| Compound | Symmetry | System | Functional | Atomic volume [Å^3/atom] | measured |
|---|---|---|---|---|---|
| C4H12Cl2PtS2 | P21/c, no. 14 | under an applied pressure of 1 GPa | HSE06+D3 | 11 | - |
| NbSn3Se8 | P-3m1 | - | rev-vdW-DF2 | 25 | - |
| C4Cl4S3 | P-1, no. 2 | under an applied pressure of 2 GPa | PET-OMAD-S+D3(BJ) (machine-learned potential) | 17 | C4Cl4S3 (P-1) at ambient pressure: volume = 21.18 Å³/atom (180 K, diffraction) |
| Sb2Sc2Se3Te3 | R3m, no. 160 | (0001)-plane biaxial strain: -1.5% | r²SCAN+D3(BJ) | 27 | - |
| Sn3Ge2Si7 | P3m1, no. 156 | (11-20)-plane biaxial strain: +1% | GFN1-xTB (tight binding) | 25 | - |
| LaMn2Ge2N | Cmmm, no. 65 | - | PET-OMat-S (machine-learned potential) | 16 | - |
| Fe2Co | P-3m1, no. 164 | (0001)-plane biaxial strain: -1.2% | PBEsol | 11 | - |
| C20H16Br2 | P-1 | +0.75% biaxial strain in the (001) plane | r²SCAN+rVV10 | 10 | unstrained C20H16Br2 (P-1): volume = 10.60 Å³/atom (133 K, diffraction) |
| Cd5Se4Te | R3m, no. 160 | - | r2SCAN | 30 | - |
| La2Pd4CuGa3 | P-4m2, no. 115 | - | r2SCAN | 19 | - |
| C10H6Br2AgI4N2 | P-1 | at 1 GPa | LDA | 16 | - |
| Mn3Fe2Co2 | Fmmm, no. 69 | - | r2SCAN | 13 | - |
| BaIrPtS6 | P312 | - | r2SCAN | 25 | - |
| In4N2PAs | Aem2, no. 39 | - | PBEsol | 20 | - |
| Sr2RuZnO6 | I4/m, no. 87 | - | r2SCAN | 12 | - |
| C8H20Cu2I2N4S4 | P-1 | -0.75% biaxial strain in the (010) plane | PET-OMAD-S+D3(BJ) (machine-learned potential) | 11 | unstrained C8H20Cu2I2N4S4 (P-1): volume = 12.75 Å³/atom (296 K, diffraction) |